[r²SCAN+rVV10] Sr2NiZn2P3 [P63/mmc] (remark: doubtful): spin polarisation in the vicinity of the Fermi level = -22.47 %
[r²SCAN+D3(BJ)] Hf2VTe6 [C2/m], two-dimensional crystal, 2-layer: spin polarisation in the vicinity of the Fermi level = 53.21 %, highest spin magnetic moment among all atomic sites = 1.925 Bohr magnetons
[HSE06 hybrid DFT] UPtGa5 [P4/mmm] (remark: not the ground state; doubtful): spin polarisation in the vicinity of the Fermi level = -3.80 %, highest spin magnetic moment among all atomic sites = 1.884 Bohr magnetons; vs experiment: ordered moment 0.24 μB (for U, neutron diffraction)
[GGA-PBEsol] Cr2AlC [R-3m], Si substituting for Al, 1 in 7 (remark: doubtful: the average over energy may be far from the value at the Fermi level itself, and can even change the other way): spin polarisation in the vicinity of the Fermi level = -14.96 %
[GGA-PBEsol] Ir4Cu3O12 [Im-3], substitutional Rh impurity at the Ir site, 1 out of 8 (remark: doubtful): spin polarisation in the vicinity of the Fermi level = 1.33 %, net spin magnetic moment per cell = 1.359 Bohr magnetons
[HSE06 hybrid DFT] Fe5Ni [C2/m], (010) face, 7.3 Å thick film (remark: not the ground state): spin polarisation in the vicinity of the Fermi level = -35.60 %, highest spin magnetic moment among all atomic sites = 3.238 Bohr magnetons
[rVV10] CoSeBr [Pmmn] (remark: doubtful): spin polarisation in the vicinity of the Fermi level = 3.56 %
[HSE06 hybrid DFT] YbCoNiSi2 [F222]: spin polarisation in the vicinity of the Fermi level = 9.01 %, highest spin magnetic moment among all atomic sites = 1.319 Bohr magnetons
[TM] Cu3Au-type MnPt3 (remark: doubtful): spin polarisation in the vicinity of the Fermi level = 25.79 %
[AM05] MnPd2In [Fm-3m], (110) face, 8.9 Å thick film (remark: doubtful): spin polarisation in the vicinity of the Fermi level = -21.18 %
[r2SCAN meta-GGA] NiCu5Al4 [P3m1], Si substituting for Al (site 1 of 4), 6.25% Si: spin polarisation in the vicinity of the Fermi level = -19.62 %, highest spin magnetic moment among all atomic sites = 0.414 Bohr magnetons
[r²SCAN+D3(BJ)-ATM] BaAg2IrF8 [P2/m], neutral vacant F site (2-fold site), cell size N_atoms = 36: spin polarisation in the vicinity of the Fermi level = -55.41 %, net spin magnetic moment per cell = 1.997 Bohr magnetons, highest spin magnetic moment among all atomic sites = 0.548 Bohr magnetons
[HISS] EuCdSn [P63mc], (10-10) face, 8.5 Å thick film: spin polarisation in the vicinity of the Fermi level = 36.00 %, highest spin magnetic moment among all atomic sites = 7.086 Bohr magnetons
[r2SCAN meta-GGA] LuCoH3 [Cmcm], (100) face, 5.3 Å thick film (remark: doubtful): spin polarisation in the vicinity of the Fermi level = -6.37 %
[r2SCAN meta-GGA] HfTiMoCo [F-43m], substitutional Fe impurity at the Co site, 1 out of 8: spin polarisation in the vicinity of the Fermi level = -11.23 %, highest spin magnetic moment among all atomic sites = 2.896 Bohr magnetons
[GGA-PBEsol] ErCuSi [P63/mmc]: spin polarisation in the vicinity of the Fermi level = -76.42 %, highest spin magnetic moment among all atomic sites = 2.643 Bohr magnetons; vs experiment: ordered moment 9.1 μB (for Er, neutron powder diffraction)
[r2SCAN meta-GGA] AuCu3 [P63/mmc], Co substituting for Cu, 1 in 18: spin polarisation in the vicinity of the Fermi level = -6.81 %, highest spin magnetic moment among all atomic sites = 1.943 Bohr magnetons
[HSE06 hybrid DFT] alpha′-Ag3In [Pm-3m], Cr substituting for Ag, 1 in 24: spin polarisation in the vicinity of the Fermi level = -0.55 %, highest spin magnetic moment among all atomic sites = 4.278 Bohr magnetons
[r2SCAN meta-GGA] CaFe4Sb12 skutterudite, substitutional Cd impurity at the Sb site, 1 out of 24 (remark: doubtful: the cells may be in different spin or electronic states, so their differences needn't come from the stated change): spin polarisation in the vicinity of the Fermi level = -32.42 %, net spin magnetic moment per cell = 6.085 Bohr magnetons, highest spin magnetic moment among all atomic sites = 1.937 Bohr magnetons
[r2SCAN meta-GGA] MnGaGe [I4/mmm], (100) face, 7.8 Å thick film (remark: doubtful): spin polarisation in the vicinity of the Fermi level = -24.32 %
[HISS] MnGaSn, (001)-oriented slab, ca. 12 Å thick, outermost tin exchanged for zinc (remark: doubtful): spin polarisation in the vicinity of the Fermi level = 2.04 %
[r2SCAN meta-GGA] Ni3Sn-type Ni3In, substitutional Ag impurity at the Ni site, 5.56% Ag-doped (remark: doubtful): spin polarisation in the vicinity of the Fermi level = -36.38 %, net spin magnetic moment per cell = 3.682 Bohr magnetons
[GGA-PBEsol] TmH3 [P63/mmc], Sr substituting for Tm, 1 in 6: spin polarisation in the vicinity of the Fermi level = -92.21 %, net spin magnetic moment per cell = 8.692 Bohr magnetons, highest spin magnetic moment among all atomic sites = 1.661 Bohr magnetons
[HISS] delta-AuSn [P63/mmc], V substituting for Au, 1 in 16: spin polarisation in the vicinity of the Fermi level = -2.47 %, highest spin magnetic moment among all atomic sites = 2.861 Bohr magnetons